Computed values

InGaAlP3 in Imm2 was studied in GLLB-SC, where its calculated smallest direct gap equals 2.362 eV. Within HSE06@PBE, Ge2SbAlSe5 in P3m1 (+1.6% biaxial strain in the (0001) plane) is found to have a calculated smallest direct gap of 0.764 eV. Within GW (G0W0 from LDA), CaTiO3 in R3m is found to have a calculated smallest direct gap of 4.778 eV. Measurements on CaTiO3 (orthorhombic perovskite, Pnma) find a smallest direct gap of 3.5 eV (Gamma-Gamma, approximate). WMoO6 in P21/m (+1.5% biaxial strain in the (001) plane) was studied in DFT (LDA), where its calculated smallest direct gap equals 2.124 eV. Within DFT (r2SCAN), Si3GeO8 in Pmmm (+1.5% uniaxial strain along [100]) is found to have a calculated smallest direct gap of 4.706 eV. Within HSE06@PBE, GeSiN2O in P21 (+1.5% biaxial strain in the (100) plane) is found to have a calculated smallest direct gap of 4.950 eV. fluoroperovskite CsCaF3 was studied in GW (G0W0 from PBE), where its calculated smallest direct gap equals 10.52 eV. Within mBJ, Mg2Zn3O5 in Imm2 (+3% biaxial strain in the (010) plane) is found to have a calculated smallest direct gap of 3.170 eV. In the lab, Zn0.6Mg0.4O (alloy, wurtzite, P63mc) shows an optical gap of 4.35 eV (film, 298 K, direct-gap plot, excitonic edge, barrier layer, optical transmittance). cubic perovskite CaSnO3 in Pm-3m was studied in GW (G0W0 from PBE), where its calculated smallest direct gap equals 3.800 eV. Ti3Sn3N8 in P-6 was studied in hybrid DFT (HSE06), where its calculated smallest direct gap equals 2.732 eV. Within hybrid DFT (HSE06), AlB5N6 in Amm2 (at 8 GPa) is found to have a calculated smallest direct gap of 3.786 eV. A sheet of BiSbSe3 (-1% biaxial strain in its plane) was studied in hybrid DFT (HSE06), where its calculated smallest direct gap equals 1.503 eV. HfTiO4 in Pmn21 was studied in vdW-DF-C09, where its calculated smallest direct gap equals 2.092 eV. Within DFT-PBE, Ca2BiNbO6 in I4/m (on the lattice of Sr2BiNbO6) is found to have a calculated smallest direct gap of 2.113 eV. Within r2SCAN0, Li2PdO2 in Immm is found to have a calculated smallest direct gap of 4.774 eV. Within hybrid DFT (HSE06), AlPS4 in P-42c (+2.4% biaxial strain in the (001) plane) is found to have a calculated smallest direct gap of 3.882 eV. Sr2HfSnO6 in P4/m was studied in DFT (r2SCAN), where its calculated smallest direct gap equals 4.804 eV. CdZnS2 in P-4m2 was studied in DFT-PBEsol, where its calculated smallest direct gap equals 1.377 eV. Na6AsPS4Se4 in P1 (+1% biaxial strain in the (001) plane, other dimensions held) was studied in HSE06@PBE, where its calculated smallest direct gap equals 2.010 eV. Within GW (G0W0 from LDA), CdZnSSe in P3m1 (+3.6% uniaxial strain along [0001]) is found to have a calculated smallest direct gap of 0.947 eV. Experiment gives Cd0.5Zn0.5S0.5Se0.5 (wurtzite, P63mc) a band gap of 2.43 eV (film, 300 K, optical transmission). Within DFT-PBEsol, rutile (TiO2) (+1.8% shear strain between [110] and [001]) is found to have a calculated smallest direct gap of 1.853 eV. When unstrained TiO2 (rutile, P42/mnm) is measured, the smallest direct gap is 3.2 eV. Within DFT-PBE, GeCSe4 in Cc is found to have a calculated smallest direct gap of 1.204 eV. Within DFT-PBE, HfGeTi2O8 in P2 is found to have a calculated smallest direct gap of 2.783 eV. NaLiNb2O6 in R3 (at 4 GPa) was studied in GLLB-SC, where its calculated smallest direct gap equals 5.650 eV.